First-principles data

compound, space group, system, observed, functional, remark, volume [Å³ per atom]
Y2S2Se, C2/m, -, -, HSE06 hybrid DFT, -, 27.0
CoPtPd2Si5, P3m1, -, -, r2SCAN+rVV10, -, 15.1
C12H14MnN4O14, P-1, at 0.5 gigapascals, "C12H14MnN4O14 (P-1) at ambient pressure: volume = 9.99 Å³/atom (297 K, diffraction)", rVV10, -, 9.2
Ag2CdGeS2Se2, Fmm2, -, -, HSE06 hybrid DFT, -, 24.9
NbRu3O8, C2/m, at 10 gigapascals, -, AM05, -, 10.4
GeH2ClI, Pna2_1, at 2 gigapascals, -, SevenNet-0+D3(BJ) (machine-learned potential), doubtful: it relaxed to a cell whose proportions differ from the given one's by over 8%, 21.4
Sn6AlGaN2, Amm2, -, -, r2SCAN meta-GGA, -, 20.5
Sn3SiO8, C222, -, -, r2SCAN meta-GGA, -, 12.2
CsPF4, C2, -, -, HSE06 hybrid DFT, -, 21.8
PdV2AsTe, P21/m, -, -, DFT (PBEsol), -, 17.5
Ba3AlO4F, I4/mcm, -, -, r2SCAN meta-GGA, -, 16.7
Ag6Ge2O7, P21, -, volume = 14.50 Å³/atom (diffraction), r2SCAN+D3(BJ), -, 14.2
Pb4MnSe2Te3, I4mm, -2.4% equibiaxial strain in (001), -, HSE06 hybrid DFT, not the ground state, 29.7
tetragonal PbTiO3, P4mm, -, "volume = 12.66 Å³/atom (90 K, diffraction)", MACE-MPA-0 (machine-learned potential), -, 14.4
KOsO3, Pm-3m, -, -, r2SCAN meta-GGA, -, 11.7
Ag4Mg5Al, P4/mmm, -, -, DFT (PBEsol), -, 18.0
TaV2Ge2, P4/mbm, +1% uniaxial strain along [100], -, MACE-MPA-0 (machine-learned potential), -, 14.9
Ba4PtNi, C2/m, -, -, HSE06 hybrid DFT, -, 45.3
Sc4SiGe3, P-1, P-1 order with 50% unlike pairs, -, r2SCAN meta-GGA, -, 18.8
CaS2C2O6F6, R-3, -, -, PET-OMat-S+D3(BJ) (machine-learned potential), -, 15.2
CMn2, C2/m, 90° spiral magnetic order, -, DFT (PBEsol), -, 9.3
WTi2Mo2C5, R3m, -3.6% equibiaxial strain in (0001), -, DFT (PBEsol), -, 9.7
V7W5, Cmmm, -, -, PET-OMat-S (machine-learned potential), -, 14.6
CuGa2Te4, I-42m, initial symmetry I-42m, -, DFT (PBEsol), -, 28.1